Calculated properties

With HSE, we obtain for the (0001) surface of CrAl3 in P63/mmc (9.1 Å film) a net magnetic moment of 0.8 μB per atom.
With DFT-LDA, we obtain for the NiRh2Cs2S4 (1 1 0) surface in Fmmm (10.1 Å slab) a net magnetic moment of 0.0 μB per atom.
With GGA-PBEsol, we obtain for the NiCo5 (10-10) surface in P-62m (11.1 Å slab) a net magnetic moment of 1.5 μB per atom.
With r²SCAN, we obtain for the AlCoIrHf (1 1 0) surface in F-43m (6.5 Å slab) a net magnetic moment of 0.2 μB per atom.
With GGA-PBEsol, we obtain for the CuNi2 (0 0 1) surface in I41/amd (5.2 Å slab) (remark: doubtful) a net magnetic moment of 0.4 μB per atom.
Calculations on the Pt2CoFe (0 1 0) surface in Cm (5.4 Å slab) with HSE yield a net magnetic moment of 1.6 μB per atom.
Calculations on Co2ErGe2 in I4/mmm with HSE12s yield a net magnetic moment of 0.6 μB per atom. In experiments on it, the saturation moment per atom is 1.6 μB (in a saturating field, in the basal plane, 1.85 K, SQUID magnetisation isotherm).
With GGA-PBEsol, we obtain for a (110) film of WIr3Co2 (about 8 Å thick (on the ordered crystal's own axes), with Ru for the outermost Co) a net magnetic moment of 0.2 μB per atom.
Calculations on the FeB4 (0 1 0) surface in Pnnm (5.3 Å slab) with r²SCAN yield a net magnetic moment of 0.2 μB per atom.
Calculations on RuCr3VMn3 in Pmmm with AM05 (remark: doubtful) yield a net magnetic moment of 0.4 μB per atom.
Calculations on the VLa2MgO6 (11-20) surface in R-3 (11.1 Å slab) with GGA-PBEsol yield a net magnetic moment of 0.1 μB per atom.
With r²SCAN, we obtain for the (101) surface of Ti2TaCo3 in P4/mmm (11.0 Å film) a net magnetic moment of 0.5 μB per atom.
Calculations on the PtMn3 (3 1 1) surface in Pm-3m (6.5 Å slab) with r²SCAN yield a net magnetic moment of 3.3 μB per atom.
Calculations on B35 FeGe with PBEsol+SOC yield a net magnetic moment of 0.6 μB per atom. Experiment gives FeGe (cubic B20, P213) a saturation moment per atom of 0.5 μB.
With HSE12, we obtain for a slab cut parallel to the (11-20) plane of AgNiPt2 (thickness ~8 Å, Cu replacing the outermost Ag atoms) a net magnetic moment of 0.5 μB per atom.
Calculations on CuNi5 in P4/mmm with PBEsol+SOC yield a net magnetic moment of 0.5 μB per atom.
With r²SCAN, we obtain for the Pt2Co (1 1 0) surface in I4/mmm (7.6 Å slab) a net magnetic moment of 0.9 μB per atom.
Calculations on D019 InNi3 with r²SCAN yield a net magnetic moment of 0.2 μB per atom.
Calculations on the GaZnFe4 (1 0 0) surface in C2/m (14.0 Å slab) with GGA-PBEsol yield a net magnetic moment of 1.5 μB per atom.
With BEEF-vdW, we obtain for AgRhP2O8 in C2/m a net magnetic moment of 0.0 μB per atom.
With WC, we obtain for MnAu2Ga in Fm-3m a net magnetic moment of 1.0 μB per atom.
Calculations on MnMgTeSe in Pmm2 with CAM-B3LYP yield a net magnetic moment of 1.2 μB per atom.
With HSE, we obtain for a slab cut parallel to the (100) plane of Ni5Ge (thickness ~11 Å, Pt replacing the outermost Ni atoms) a net magnetic moment of 0.5 μB per atom.
With GGA-PBEsol, we obtain for the Ni3Mn (1 0 0) surface in I4/mmm (5.3 Å slab) a net magnetic moment of 1.3 μB per atom.